HgMgS2, (110) film, about 11 Å thick ({100} on the underlying cubic axes), with Pb for the outermost Hg by DFT (LDA) -> DOS near E_F (about ±0.2 eV) 0.104 states/eV per atom
β-MnO2 (space group P42/mnm), (100) surface, 8.9 Å film by PW91 (remark: not the ground state) -> DOS near E_F (about ±0.2 eV) 0.278 states/eV per atom, DOS spin polarization near E_F 99.96 %, maximum spin magnetic moment on a single atom 2.859 μ_B
chalcopyrite-type zinc germanium phosphide (110) surface, 9.7 Å slab by hybrid DFT (HSE06) -> electron affinity χ 4.4 eV [experiment: ZnGeP2 (I-42d): electron affinity = 3.5 eV]
InAlS3 (space group R3c) by DFT-PBEsol -> atomic volume 19 A^3/atom
W2Mo2S7Te (space group P3m1), Sb substituting for W (next to 6 S), 1 in 6 by LAK (remark: doubtful) -> total spin magnetic moment of the cell 0.076 μ_B, maximum spin magnetic moment on a single atom 0.034 μ_B
theta-Al2Cu (space group I4/mcm), neutral Al vacancy, 24-atom cell by DFT (r2SCAN) -> average outward relaxation of the first-neighbor shell around the defect -0.018 Å, largest atomic shift in the host crystal 0.117 Å
HfNb2Zr3C3N3 (space group P31m) by SevenNet-l3i5 (machine-learned potential) -> Voigt–Reuss–Hill shear modulus 134.2 GPa, E_Hill 346.0 GPa, frequency of the highest optical mode at Γ in the computed cell 800.2 cm⁻¹, alloy formation enthalpy from the P3m1 parent compounds HfZrCN and NbZrCN -11.38 meV atom⁻¹
GaTaO4 (space group Cmc21) by revPBE -> CBM effective mass 0.74 m_e
Mo6AlPt (space group Pm-3), neutral Mo-on-Pt antisite, 32-atom cell by DFT-PBEsol -> DOS near E_F (about ±0.4 eV) 0.676 states/eV per atom
wurtzite CdS (space group P63mc), (10-10) surface, 14.6 Å film by DFT (r2SCAN) -> ionization potential (IP) 6.2 eV [experiment: CdS (P63mc): ionisation energy = 7.26 eV (photoemission)]
ReMoO6 (space group P4mm), Ta dopant on a Mo site (Ta_Mo), substituted fraction x = 1/4 by DFT-PBE -> DOS near E_F (about ±0.4 eV) 0.164 states/eV per atom
BN (space group P-6m2), sheet, 1 layer by DFT (r2SCAN) -> ionization potential (IP) 6.0 eV